{"compound": "monoclinic Ca3SiO4Cl2", "space_group": "P21/c", "method": "DFT-HSE06", "computed band gap [eV]": 6.1}
{"compound": "monoclinic CsMnUS4", "space_group": "P21/m", "method": "DFT-HSE06", "computed band gap [eV]": 0.0}
{"compound": "Nd2Ir3Ge5", "space_group": "Ibam", "method": "DFT-r2SCAN", "remark": "4f levels left out", "computed band gap [eV]": 0.0}
{"compound": "orthorhombic Sr2CuN", "space_group": "Cmcm", "method": "DFT-HSE06", "computed band gap [eV]": 0.0}
{"compound": "triclinic (O2)RhF6", "space_group": "P-1", "method": "DFT-HSE06", "computed band gap [eV]": 0.0}
{"compound": "CaSnN2", "space_group": "R-3m", "method": "DFT-HSE06", "computed band gap [eV]": 2.8, "experiment": "band gap 2.3 eV (UV-vis diffuse reflectance)"}
{"compound": "Bi2Te2O7", "space_group": "C2/m", "method": "DFT-HSE06", "computed band gap [eV]": 3.6}
{"compound": "monoclinic Ca5SnSe6", "space_group": "C2/m", "method": "r2SCAN+rVV10", "computed band gap [eV]": 2.1}
{"compound": "monoclinic Na2ThPuN4", "space_group": "P2/m", "method": "DFT-r2SCAN", "computed band gap [eV]": 0.5}
{"compound": "monoclinic NaBBr3", "space_group": "P21/c", "method": "DFT-HSE06", "computed band gap [eV]": 5.6}
{"compound": "orthorhombic W3O8", "space_group": "Cmmm", "method": "DFT-HSE06", "computed band gap [eV]": 0.0}
{"compound": "C13H14N4O5", "space_group": "P-1", "method": "DFT-HSE06", "computed band gap [eV]": 3.0}
{"compound": "tetragonal PbFe2F8", "space_group": "I-42m", "method": "DFT-HSE06", "computed band gap [eV]": 4.2}
{"compound": "Rb3CoCl5", "space_group": "I4/mcm", "method": "DFT-HSE06", "computed band gap [eV]": 4.7}
{"compound": "orthorhombic KCdICl2", "space_group": "Cmcm", "method": "r2SCAN+rVV10", "computed band gap [eV]": 3.1}
{"compound": "MnCoP6", "space_group": "C2/m", "method": "DFT-HSE06", "computed band gap [eV]": 0.0}
{"compound": "rhombohedral LuScO2", "space_group": "R-3m", "method": "DFT-HSE06", "computed band gap [eV]": 0.0}
{"compound": "rhombohedral CsAsPo2", "space_group": "R-3m", "method": "DFT-HSE06", "computed band gap [eV]": 0.4}
{"compound": "monoclinic Co(OH)2", "space_group": "C2/m", "method": "GW (G₀W₀@r2SCAN)", "computed band gap [eV]": 3.9}
{"compound": "orthorhombic Ni3Ir3Ga2", "space_group": "Pmmm", "method": "DFT-r2SCAN", "computed band gap [eV]": 0.0}
{"compound": "orthorhombic CaMg14FeO16", "space_group": "Pmmm", "method": "DFT-HSE06", "computed band gap [eV]": 3.4}
{"compound": "monoclinic Cs2GeW3O12", "space_group": "C2", "method": "DFT-HSE06", "computed band gap [eV]": 4.2}
{"compound": "monoclinic K2PuHfS4", "space_group": "P2/m", "method": "DFT-HSE06", "computed band gap [eV]": 0.0}
{"compound": "orthorhombic Ba5As2PO", "space_group": "Cmc21", "method": "DFT-HSE06", "computed band gap [eV]": 0.7}